Computed values

Formula & Space group & System & Method & Remark & Calculated smallest direct gap [eV] & experiment \\
\hline
trigonal AgAuBr$_{2}$ & P3m1, #156 & - & PBE+D3(BJ) & - & 0.310 & - \\
orthorhombic silicon diselenide & - & -0.5% equibiaxial strain in (100) & HSE06@PBE & - & 2.830 & - \\
rhombohedral ordered Ge$_{0.2}$Si$_{0.8}$C & R3m, #160 & +1.5% equibiaxial strain in (0001) & PBE & - & 3.071 & - \\
W2SSe3 & P-3m1 & at 1.5 GPa & PBE+D3(BJ) & - & 1.024 & - \\
tetragonal CuLi$_{2}$NaO$_{2}$ & I4mm, #107 & +1.5% equibiaxial strain in (001) & LDA & - & 2.766 & - \\
hexagonal SSeW & P-6m2, #187 & +3% equibiaxial strain in (0001) & GFN1-xTB (tight binding) & - & 1.331 & SSeW (alloy, P63/mmc): optical gap = 1.77 eV (1 layer, micro-photoluminescence peak) \\
gallium telluride & - & freestanding sheet & HSE06@PBE & - & 2.725 & - \\
molybdomenite (lead selenite) & - & - & HSE06@PBE & - & 3.904 & band gap = 3.17 eV \\
ordered In$_{0.5}$Ga$_{0.5}$Te & - & freestanding sheet & PBE+D3(BJ) & - & 1.304 & - \\
tetragonal aluminum tantalate & I-4m2, #119 & -3% biaxial strain parallel to (001), zero out-of-plane strain & GW (G0W0 from PBE) & - & 4.121 & - \\
ilmenite magnesium metastannate & - & - & r2SCAN & - & 3.738 & - \\
orthorhombic CuSScTe & Pmm2, #25 & - & HSE06 & - & 0.431 & - \\
K2SnBr6 & Fm-3m & at 2 GPa & SCAN & - & 1.137 & - \\
trigonal Cd$_{2}$Mg$_{2}$S$_{3}$Se & P3m1, #156 & cell parameters taken from Mg$_{2}$Zn$_{2}$S$_{3}$Se & PBEsol & - & 1.281 & - \\
monoclinic niobium pentoxide & P2/m, #10 & - & optB88-vdW & - & 2.370 & Nb2O5 (orthorhombic, Pbam): band gap = 3.5 eV \\
wurtzite zinc oxide & P6$_{3}$mc, #186 & +1% uniaxial strain parallel to [11-20] & GW (G0W0 from LDA) & - & 2.378 & unstrained ZnO (P63mc): band gap = 3.3 eV (298 K) \\
tetragonal ordered Cd$_{0.5}$Zn$_{0.5}$O & P-4m2, #115 & - & PBE & doubtful: the gap is so narrow that the bands may be crossed or inverted & 0.101 & - \\
monoclinic Hg$_{2}$Se$_{3}$TeZn$_{2}$ & Pm, #6 & pressure: 6 GPa & HSE06 & - & 0.839 & - \\
monoclinic BiCa$_{2}$O$_{6}$Ta & P2$_{1}$/c, #14 & - & PBE0 & - & 1.710 & - \\
monoclinic BIn$_{3}$N$_{6}$Y$_{2}$ & Cm, #8 & - & mBJ & - & 1.735 & - \\
tetragonal Al$_{2}$InN$_{4}$Sc & P4/mmm, #123 & - & PBE & - & 1.039 & - \\
monoclinic B$_{5}$GaN$_{4}$P$_{2}$ & Cm, #8 & pressure: 2 GPa & HSE06@PBE & - & 2.405 & - \\
BiSbTe3 & Pnma & - & HSE06@PBE & - & 0.761 & - \\
monoclinic N$_{2}$OSiTi & Cc, #9 & under uniaxial strain of +1% in the [001] direction, other dimensions fixed & HSEsol & - & 3.724 & - \\